AMSET without the carriers' screening of phonons (r²SCAN's bands fitted to HSE06's, with spin-orbit coupling) gives rhombohedral CaPb2SnTe4 (R-3m, no. 166) (temperature: 900, bands: hse06, carriers: electrons, doping: 19) an electron mobility at 900 K (AMSET) of 38 cm²/Vs, an electron mobility μe at 900 K along the second-highest-mobility axis (AMSET) of 56 cm²/Vs, a polar optical phonon (POP) fraction of intrinsic electron scattering at 900 K of 96 %, an electron POP scattering rate at 900 K (undoped crystal) of 208.0 per ps, an electron mobility at n = 10¹⁹ cm⁻³ and 900 K (AMSET) of 33 cm²/Vs and a σ (AMSET, ne = 10¹⁹ cm⁻³, T = 900 K) of 53 S/cm. Boltzmann equation in PET-MAD, on a structure that the potential relaxed and DFT didn't gives cubic CdZn3S4 (P-43m, no. 215) (temperature: 300) a proportion of lattice thermal conductivity due to interband phonon tunnelling at 300 K (Boltzmann transport, machine-learned interatomic potential) of 2.00 %, a four-phonon scattering rate normalized to the total rate for heat-carrying phonons at 300 K (BTE with MLP force constants) of 19.0 %, a phonon mean free path at 50% cumulative lattice thermal conductivity at 300 K (BTE, machine-learning potential) of 202.3 nm, a lattice contribution to the a-axis thermal conductivity at 300 K (MLFF + BTE) of 14.10 W/m·K, a MLIP-BTE κl ∥ b at 300 K of 14.10 W/m·K and a c-axis lattice thermal conductivity at 300 K from the Boltzmann transport equation with a machine-learned potential of 14.10 W/m·K. r²SCAN predicts that tetragonal TmCuAsO (P4/nmm, no. 129) has a difference in %R between polarizations (λ = 555 nm) of 13 points. r²SCAN predicts that MgAl2GeN4 (I-42m) has a calculated density of 3.89 g/cm3, a signed distance to the hull of all other phases (positive above) of 38 meV atom⁻¹ and a cohesive energy of 5.14 eV/atom. HSE predicts that cubic La3Au3Bi4 (I-43d, no. 220) has a net magnetic moment μ of 0.0 μB per atom. GGA-PBEsol predicts that cubic Laves phase GdAl2 has a phonon-limited resistivity along the most conductive direction at 300 K of 23.00 μΩ cm, an average current spin polarisation with electron–phonon scattering alone of 18 %, an abs(mean current spin polarization), e–ph scattering only of 18 % and a max. current spin polarization P_max over all directions (e–ph scattering only) of 18 %. Boltzmann equation in PET-MAD, on a structure that the potential relaxed and DFT didn't gives cubic Rb6Zn3V4S16 (I-43d, no. 220) (temperature: 300) a MLIP-BTE ⟨κ_lat⟩ at 300 K of 0.55 W/m·K, a maximum directional lattice thermal conductivity κ_lat at T = 300 K (BTE with MLIP force constants) of 0.55 W/m·K, a lattice contribution to the thermal conductivity at 300 K, minimized over direction (Boltzmann equation, ML interatomic potential) of 0.55 W/m·K, a κph anisotropy ratio (max/min, 300 K, MLFF + BTE) of 1.00, an average lattice thermal conductivity without isotope scattering at 300 K from the Boltzmann transport equation with a machine-learned interatomic potential of 0.56 W/m·K and a mean ratio of phonon linewidth to phonon frequency at 300 K from the Boltzmann equation with MLIP force constants of 5.57 %. r²SCAN+rVV10 predicts that rhombohedral Pb4TeF6 (R-3m, no. 166) has a volume per atom of 20 Å³ per atom. AMSET (r²SCAN's bands fitted to HSE06's, with spin-orbit coupling) predicts that trigonal InGa12AlN14 (P3, no. 143) has a polar optical phonon (POP) fraction of intrinsic hole scattering at 300 K of 68 %, a best-to-worst-axis S²σ ratio at 300 K from AMSET, at the hole concentration that maximises the best-axis S²σ of 1.1, a doping-optimised p-type AMSET power factor along the most favourable axis at 300 K of 30.9 μW/(cm K²), an electrical conductivity σ computed with AMSET for 10¹⁹ cm⁻³ hole doping at 300 K of 47 S/cm and a hole drift mobility μ computed using AMSET at a carrier density of 10¹⁹ cm⁻³ and 300 K of 29 cm²/Vs. r²SCAN predicts that rhombohedral LaYZnGaGeAsO2 (R3m, no. 160) has a signed distance to the hull of all other phases (positive above) of 77 meV atom⁻¹. r²SCAN gives BaAlGe (P63/mmc) a volume per atom of 28 Å³ per atom. r²SCAN, harmonic gives tetragonal HZO (I-4m2, no. 119) a r2SCAN wavenumber of the lowest Γ-point optical phonon (negative when imaginary) of 32 1/cm, a maximum Γ-point phonon frequency ω_max (r²SCAN, no non-analytic term correction) of 649 1/cm, a lowest phonon frequency at cell-doubling wave vectors from r2SCAN (negative values denote imaginary modes) of 16 1/cm, a largest imaginary phonon frequency (r2SCAN, given as negative, 0 if none) of 0 1/cm, a maximum phonon energy ħω_max (r²SCAN) of 803 1/cm and a mean phonon wavenumber at the r²SCAN level of 359 1/cm. HSE predicts that rhombohedral LiGa2SnSb (R3m, no. 160) has a calculated lowest direct bandgap of 0.13 eV. r²SCAN+rVV10 predicts that Sc2SbAs (R-3m) has a calculated density of 5.26 g/cm3, a signed distance to the hull of all other phases (positive above) of 18 meV atom⁻¹, a cohesive energy of 4.92 eV/atom and a DOS(EF) of 0.15 per eV per atom. r²SCAN gives Cs2Te (P42/mnm) a ΔEf of -1.1 eV/atom. Experiment gives Cs2Te (Pnma) a formation enthalpy of -361.42 kJ/mol (solution calorimetry). r²SCAN gives hexagonal Ti2AlO (P63/mmc, no. 194) a B0 of 168 GPa. Boltzmann equation in PET-MAD, on a structure that the potential relaxed and DFT didn't gives CsCl (P63/mmc) (temperature: 300) a mean ratio of phonon linewidth to phonon frequency at 300 K from the Boltzmann equation with MLIP force constants of 7.80 %. r²SCAN gives the trigonal NiPtPb2(11-20) surface (P-3m1, no. 164) (no spin) a surface formation energy of 0.9 J/m2. r²SCAN predicts that RuVO4 (P-421m) has a B0 of 245 GPa. Boltzmann equation in PET-MAD, on a structure that the potential relaxed and DFT didn't predicts that orthorhombic Sn5SeS4 (Ama2, no. 40) (temperature: 300) has a proportion of lattice thermal conductivity due to interband phonon tunnelling at 300 K (Boltzmann transport, machine-learned interatomic potential) of 17.88 %, a four-phonon scattering rate normalized to the total rate for heat-carrying phonons at 300 K (BTE with MLP force constants) of 7.1 %, a phonon mean free path at 50% cumulative lattice thermal conductivity at 300 K (BTE, machine-learning potential) of 18.7 nm, a lattice contribution to the a-axis thermal conductivity at 300 K (MLFF + BTE) of 2.24 W/m·K, a MLIP-BTE κl ∥ b at 300 K of 0.64 W/m·K and a c-axis lattice thermal conductivity at 300 K from the Boltzmann transport equation with a machine-learned potential of 1.78 W/m·K. r²SCAN gives CsCl-type MgPd a volume per atom of 16 Å³ per atom. Experiment gives it a volume of 15.19 Å³/atom (diffraction). r²SCAN+rVV10 gives Be2GeS4 (I-4) a shear modulus μ of 50 GPa and a Young's modulus of 120 GPa. r²SCAN+D4 gives rhombohedral PtSiS (R3m, no. 160) a calculated bandgap of 0.7 eV. r²SCAN gives orthorhombic CsTi4Ge2Si2Te4 (Cmm2, no. 35) a B0 of 43 GPa.